First-principles data

[PBEsol] MnFe2Co4Pt2 (P3m1, trigonal), under biaxial strain of +1% in the (0001) plane: lattice constant a = 2.643 Å, lattice constant c = 18.18 Å, density = 11.97 g/cm³, mean distance to the nearest neighbour = 2.472 Å, shortest distance from Fe to its first shell of neighbours = 2.415 Å, longest distance from Fe to its first shell of neighbours = 2.652 Å
[PBEsol] MnFe3Al4 (P4/mmm): lattice constant a = 2.848 Å, lattice constant c = 11.62 Å, density = 5.823 g/cm³, mean distance to the nearest neighbour = 2.463 Å
[HSE06+D3] C10H12N2O8S2 (P-1, triclinic), under biaxial strain of -1% in the (001) plane: lattice constant a = 6.668 Å, lattice constant b = 6.968 Å, lattice constant c = 8.004 Å, density = 1.686 g/cm³, mean distance to the nearest neighbour = 1.179 Å, shortest distance from H to its first shell of neighbours = 1.037 Å
[r2SCAN] Ta2InSe2S2 (Imm2, orthorhombic): lattice constant a = 3.426 Å, lattice constant b = 16.06 Å, lattice constant c = 5.884 Å, density = 7.168 g/cm³, mean distance to the nearest neighbour = 2.592 Å
[PBEsol] V6Ga2C (I4/mmm): lattice constant a = 5.738 Å, lattice constant c = 6.895 Å, density = 6.687 g/cm³, mean distance to the nearest neighbour = 2.147 Å
[PBEsol] kesterite-type Cu2ZnGeS4: lattice constant a = 5.271 Å, lattice constant c = 10.48 Å, density = 4.486 g/cm³, mean distance to the nearest neighbour = 2.268 Å; vs observed: a = 5.342, c = 10.51 Å (X-ray diffraction); Cu2ZnGeS4 (tetragonal): density = 4.3561 g/cm³ (calculated from X-ray cell)
[r2SCAN] Ti3NbAl8 (Cm, monoclinic), uniaxial [010] strain of -1%: lattice constant a = 7.841 Å, lattice constant b = 7.889 Å, lattice constant c = 6.396 Å, density = 3.988 g/cm³, mean distance to the nearest neighbour = 2.716 Å, shortest distance from Ti to its first shell of neighbours = 2.712 Å
[r2SCAN] Cu12Zn3Sn (P4/mmm, tetragonal), P = 8 GPa: lattice constant a = 3.660 Å, lattice constant c = 14.19 Å, density = 9.413 g/cm³, mean distance to the nearest neighbour = 2.521 Å, shortest distance from Zn to its first shell of neighbours = 2.507 Å, longest distance from Zn to its first shell of neighbours = 2.588 Å
[r2SCAN] epsilon-FeSi, P = 12 GPa: lattice constant a = 4.340 Å, density = 6.818 g/cm³, mean distance to the nearest neighbour = 2.230 Å, shortest distance from Fe to its first shell of neighbours = 2.230 Å, longest distance from Fe to its first shell of neighbours = 2.663 Å, change in volume = -4.316 %; vs observed: FeSi (P213) at ambient pressure: density = 6.1 g/cm³; FeSi (cubic, P213) at ambient pressure: a = 4.488 Å
[PBEsol] Ag7Ni2Sn2Sb (P-3m1, trigonal), P = 12 GPa: lattice constant a = 4.444 Å, lattice constant c = 10.98 Å, density = 10.89 g/cm³, mean distance to the nearest neighbour = 2.686 Å
[r2SCAN] Ti5Mo4Co (P4/mmm, tetragonal): lattice constant a = 3.113 Å, lattice constant c = 15.71 Å, density = 7.438 g/cm³, mean distance to the nearest neighbour = 2.692 Å
[HSE06+D3] ordered In0.5Ga0.5S0.25Se0.75 (Pm, monoclinic): lattice constant a = 6.682 Å, lattice constant b = 3.829 Å, lattice constant c = 8.685 Å, density = 4.927 g/cm³, mean distance to the nearest neighbour = 2.463 Å, β of the conventional cell = 104.6 °
[r2SCAN] Cs4Li3AgTi2Te8 (C2, monoclinic), under biaxial strain of -1% in the (001) plane: lattice constant a = 13.10 Å, lattice constant b = 13.27 Å, lattice constant c = 8.277 Å, density = 4.465 g/cm³, mean distance to the nearest neighbour = 2.937 Å, shortest distance from Te to its first shell of neighbours = 2.618 Å
[r2SCAN] Y2O2Te (I4/mmm, tetragonal): lattice constant a = 3.924 Å, lattice constant c = 12.46 Å, density = 5.839 g/cm³, mean distance to the nearest neighbour = 2.480 Å, shortest distance from Y to its first shell of neighbours = 2.240 Å, longest distance from Y to its first shell of neighbours = 2.240 Å
[r2SCAN] WNi4Al3 (I4/mmm, tetragonal): lattice constant a = 4.184 Å, lattice constant c = 11.26 Å, density = 8.419 g/cm³, mean distance to the nearest neighbour = 2.508 Å, shortest distance from Al to its first shell of neighbours = 2.497 Å, longest distance from Al to its first shell of neighbours = 2.958 Å
[PBE+U] Cs2CaV2O7 (I4/mmm, tetragonal): lattice constant a = 3.887 Å, lattice constant c = 24.60 Å
[r2SCAN] PdCu (R-3m, rhombohedral), P = 9 GPa: lattice constant a = 2.666 Å, lattice constant c = 12.48 Å, density = 11.02 g/cm³, mean distance to the nearest neighbour = 2.588 Å, shortest distance from Pd to its first shell of neighbours = 2.588 Å, longest distance from Pd to its first shell of neighbours = 2.666 Å
[r2SCAN] β-ZrSi (Cmcm, orthorhombic): lattice constant a = 3.774 Å, lattice constant b = 9.945 Å, lattice constant c = 3.756 Å, density = 5.622 g/cm³, mean distance to the nearest neighbour = 2.591 Å; vs observed: a = 3.752, b = 9.9, c = 3.749 Å (powder, Debye-Scherrer X-ray diffraction, on the paper's own axes); ZrSi (FeB type, Pnma): density = 5.66 g/cm³
[PBEsol] Cd2HgS2Te (Cm): lattice constant a = 14.22 Å, lattice constant b = 4.294 Å, lattice constant c = 6.040 Å, density = 6.132 g/cm³, mean distance to the nearest neighbour = 2.576 Å, β of the conventional cell = 115.0 °
[r2SCAN] In5AlP4Sb2 (Cm, monoclinic), uniaxial [010] strain of -0.5%: lattice constant a = 22.26 Å, lattice constant b = 4.264 Å, lattice constant c = 7.417 Å, density = 4.839 g/cm³, mean distance to the nearest neighbour = 2.544 Å, shortest distance from Sb to its first shell of neighbours = 2.633 Å
[r2SCAN] NbWPtCu (Pmm2): lattice constant a = 2.731 Å, lattice constant b = 4.478 Å, lattice constant c = 4.921 Å, density = 14.77 g/cm³, mean distance to the nearest neighbour = 2.727 Å, shortest distance from Cu to its first shell of neighbours = 2.723 Å
[PBEsol] TiNbO4 (C2/m, monoclinic): lattice constant a = 12.09 Å, lattice constant b = 3.947 Å, lattice constant c = 6.609 Å, density = 4.515 g/cm³, mean distance to the nearest neighbour = 1.916 Å, β of the conventional cell = 107.3 °
[r2SCAN] VCrPt6 (P4/mmm, tetragonal), under biaxial strain of -1.5% in the (001) plane: lattice constant a = 5.419 Å, lattice constant c = 3.963 Å, density = 18.17 g/cm³, mean distance to the nearest neighbour = 2.696 Å, shortest distance from Cr to its first shell of neighbours = 2.709 Å, longest distance from Cr to its first shell of neighbours = 2.770 Å
[HSE06] CsIBr (Cm, monoclinic), Cm-ordered, unlike-pair fraction 100%: lattice constant a = 9.625 Å, lattice constant b = 7.174 Å, lattice constant c = 9.608 Å, density = 3.404 g/cm³, mean distance to the nearest neighbour = 3.201 Å